## pyrochlore Y2Hf2O7 [Fd-3m], at 8 GPa
PBEsol results
lowest q = 0 optical phonon frequency ν_opt (minus sign if imaginary): 80.15 cm-1

## trigonal SrGeCO [P3m1, #156]
PBE+D3(BJ) results
m_e*: 0.16 m₀

## TiN
PBEsol results
atomic volume: 9.3 A^3/atom
expt.: volume = 9.49 Å³/atom (diffraction)

## orthorhombic ordered Si0.5Ge0.5 [Ama2, #40], [100] axis strained uniaxially by +0.8%
r2SCAN results
lowest q = 0 optical phonon frequency ν_opt (minus sign if imaginary): 76.34 cm-1

## trigonal In2AlB3N6 [P3m1, #156]
LDA results
atomic volume: 10.6 A^3/atom

## SnReS3Se [P3m1], at 1 GPa
LDA results
calculated band-gap energy: 0.00 eV

## PbGa4 [P4/nbm]
PBEsol results
calculated band-gap energy: 0.00 eV

## trigonal ordered SnS0.5Se1.5 [P-3m1, #164], +1.5% biaxial strain parallel to (0001)
LDA results
calculated E_g^dir: 0.313 eV

## hcp Y [P6_3/mmc, #194]
PBE results
remark: without LO-TO splitting
ω_max(Γ): 153 cm-1

## Co4GaGe3 [R3], +2% biaxial strain in the (11-20) plane
PBEsol results
atomic volume: 12.3 A^3/atom

## rhombohedral GaB4N3As2 [R3m, #160]
PET-MAD-S 1.6 (machine-learned potential) results
B_0: 188 GPa

## orthorhombic ordered GaP0.5As0.5 [Pmn2_1, #31], -1% biaxial strain parallel to (001)
mBJ results
calculated E_g^dir: 2.173 eV
expt.: GaP0.5As0.5 (alloy, F-43m): smallest direct gap = 2.04 eV (polycrystal, 1e+17 carriers per cm³, 300 K, electroreflectance)

## orthorhombic PtAgNiAl [Pmmm, #47]
EAM (force field) results
remark: doubtful: it relaxed to a cell whose proportions differ from the given one's by over 8%
Hill-averaged shear modulus G_H: 51.93 GPa
Hill-averaged Young's modulus: 140.1 GPa
ν_H: 0.348
polycrystalline P-wave velocity: 4.483 km s⁻¹
speed of sound (shear waves, polycrystal): 2.162 km s⁻¹
elastic Debye temperature θ_D: 296.5 K

## tetragonal Ga2AlPAs2 [I-4m2, #119]
r2SCAN results
remark: doubtful
m_e*: 0.11 m₀

## monoclinic Ca2HfRuO6 [C2/m, #12]
PBE results
D(E) averaged from about 0.2 eV below to about 0.2 eV above E_F: 0.321 states/eV per atom
spin polarization near E_F: -99.86 %
largest local spin magnetic moment μ_spin: 1.411 μ_B

## ReVS3Te [Pmn21]
LDA results
remark: doubtful: it includes the strain energy of another functional's geometry
E_form: -0.78 eV/atom

## Sb2SeTe2, two-dimensional crystal, biaxial in-plane strain ε = +2.4%
r2SCAN results
m_e*: 0.11 m₀

## NbZrO4 [P-4m2]
PBE results
atomic volume: 11.1 A^3/atom

## B1 TbAs
r2SCAN results
atomic volume: 25.0 A^3/atom
expt.: volume = 24.69 Å³/atom (diffraction)

## tetragonal YNi2Si2 [I4/mmm, #139], [001] axis strained uniaxially by -2%
PBEsol results
D(E) averaged from about 0.2 eV below to about 0.2 eV above E_F: 0.574 states/eV per atom
strain energy per atom: 2.851 meV per atom
uniaxial stress (+ tensile, − compressive): -3.481 GPa

## InSbNi2O6 [R3], -1% biaxial strain in the (0001) plane
MACE-MPA-0 (machine-learned potential) results
strain energy per atom: 2.337 meV per atom
⟨σ_∥⟩ (tension positive): -3.287 GPa

## orthorhombic perovskite CaMnO3
r2SCAN results
remark: not the ground state
net magnetization: 0.60 Bohr magnetons per atom

## monoclinic HfO2
MACE-MPA-0 (machine-learned potential) results
atomic volume: 11.8 A^3/atom
expt.: volume = 11.53 Å³/atom (diffraction)

## tetragonal Bi2Mn2O3Se2 [I4/mmm, #139], [100] axis strained uniaxially by +1%
LDA results
remark: not the ground state
D(E) averaged from about 0.2 eV below to about 0.2 eV above E_F: 0.428 states/eV per atom
spin polarization near E_F: -7.37 %
largest local spin magnetic moment μ_spin: 3.638 μ_B